Computed values

DFT (PBEsol) run on intermetallic Hf3ZrZn2In2 (I4mm, tetragonal) finished: isotropic aggregate V_P = 4.108 km s⁻¹, S-wave velocity of the polycrystalline material = 2.199 km s⁻¹, elastic-constant Debye temperature T_D = 273.3 K
r2SCAN+D4 run on K2Cd2F4BrCl (I4mm, tetragonal) finished: electron effective mass m* = 0.42 mₑ
optB86b-vdW run on ZnIn2S2Te2 (P1, triclinic) finished: electron effective mass m* = 0.13 mₑ
PET-OMat-S (machine-learned potential) run on silver aluminum selenide (R-3m, rhombohedral) finished: V/N = 23.9 Å³/atom; vs lab value: AgAlSe2 (I-42d): volume 23.83 Å³/atom (diffraction)
DFT (r2SCAN) run on La2AlGaO6 (lanthanum aluminum gallium oxide) (R-3, rhombohedral) (remark: without LO-TO splitting) finished: highest Γ-point phonon frequency = 746 cm-1
DFT-LDA run on Sn9Si (tin silicide) (R3m, rhombohedral) finished: V/N = 31.5 Å³/atom
HSE06+D3 run on BiNO2F6 (Cmmm, orthorhombic), at 1.5 gigapascals (remark: without LO-TO splitting) finished: highest Γ-point phonon frequency = 2609 cm-1
r2SCAN+SOC run on Au3BiTe4 (gold bismuth telluride) (C2/m, monoclinic) finished: D(E) averaged from about 0.2 eV below to about 0.2 eV above E_F = 0.333 states/eV per atom
AM05 run on Hg2InAlCl4 (mercury indium aluminum chloride) (Cm, monoclinic) finished: calculated band gap = 1.02 eV
MS-B86bl run on intermetallic Ti3MoCo2 (P4/mmm, tetragonal) finished: D(E) averaged from about 0.4 eV below to about 0.4 eV above E_F = 0.899 states/eV per atom
r2SCAN+rVV10 run on Sn6SiS8 (F-43m, cubic) (remark: doubtful) finished: hole effective mass (harmonic mean over directions) = 1.652 mₑ
PET-MAD-S 1.6 (machine-learned potential) run on GaAl2As2Bi (I-4m2, tetragonal) finished: V/N = 25.8 Å³/atom
DFT (PBEsol) run on PbTaO3 (lead tantalum oxide) (Pm-3m, cubic) finished: V/N = 13.2 Å³/atom
DFT (PBEsol) run on Na2N3I (P4/mbm, tetragonal) finished: V/N = 18.6 Å³/atom
HISS+SOC run on silver bismuthate (C2/m, monoclinic) finished: V/N = 15.3 Å³/atom; vs lab value: AgBiO3 (R-3): volume 14.81 Å³/atom (diffraction)
hybrid DFT (HSE06) run on ScIn3N4 (P-43m) finished: formation energy = -0.37 eV/atom
DFT (r2SCAN) run on In3Ga2As2Sb3 (R3m, rhombohedral) finished: formation energy = -0.28 eV/atom
DFT (PBEsol) run on RaAuTeF (P4/nmm, tetragonal) finished: V/N = 24.6 Å³/atom
DFT-LDA run on B20 nickel monosilicide (P2_13, cubic), +2.4% strain applied along the [111] axis finished: calculated band gap = 0.00 eV; vs lab value: unstrained NiSi (Pnma): band gap 0 eV (a metal, no gap)
HSEsol+SOC run on Tl3H2F (Immm, orthorhombic), at 1.5 gigapascals (remark: doubtful: it relaxed to a cell whose proportions differ from the given one's by over 8%) finished: calculated band gap = 0.00 eV
DFT (r2SCAN) run on KNa2ZnH5 (potassium sodium zinc hydride) (Immm, orthorhombic) finished: V/N = 12.9 Å³/atom
PET-OMAD-S (machine-learned potential) run on intermetallic Sc2PdAu (P4/mmm, tetragonal) (remark: without LO-TO splitting) finished: highest Γ-point phonon frequency = 259 cm-1
DFT (PBEsol) run on K2SiGeH6 (Pm, monoclinic) finished: static dielectric constant = 7.6
DFT-LDA run on intermetallic TiAuAl (P-6m2, hexagonal) finished: formation energy = -0.51 eV/atom
r2SCAN+D3(BJ)-ATM run on aluminum niobate (F-43m, cubic) finished: lowest zone-centre optic mode frequency (negative when imaginary) = 29.07 cm-1, mean electronic dielectric constant ε_∞ = 2.224, direction-averaged n(0) = 1.491, optical anisotropy Δn (n_e − n_o) = 0.000
rigid-ion Morse (force field) run on Ba7SrO8 (barium strontium oxide) (P-6m2, hexagonal) finished: S-wave velocity of the polycrystalline material = 2.138 km s⁻¹, elastic-constant Debye temperature T_D = 259.9 K
hybrid DFT (HSE06) run on Mn4TlAl (Cmmm) finished: D(E) averaged from about 0.2 eV below to about 0.2 eV above E_F = 0.522 states/eV per atom
hybrid DFT (HSE06) run on Ti5S4 (titanium sulfide) (I4/m, tetragonal) finished: formation energy = -1.39 eV/atom
optB88-vdW run on Mg4HgZnTe6 (magnesium mercury zinc telluride) (P3m1, trigonal) finished: hole effective mass (harmonic mean over directions) = 0.230 mₑ
DFT (PBEsol) run on InGa3PAs3 (Pmm2, orthorhombic) finished: calculated minimum direct band gap = 0.337 eV
DFT (PBEsol) run on KAu (Fm-3m) finished: V/N = 36.0 Å³/atom
revPBE0 run on YScNb2O8 (yttrium scandium niobium oxide) (I-4, tetragonal) (remark: doubtful: it includes the strain energy of another functional's geometry) finished: energy relative to the composition-weighted average of YNbO4 and ScNbO4 in their I41/a forms = 14.33 meV/atom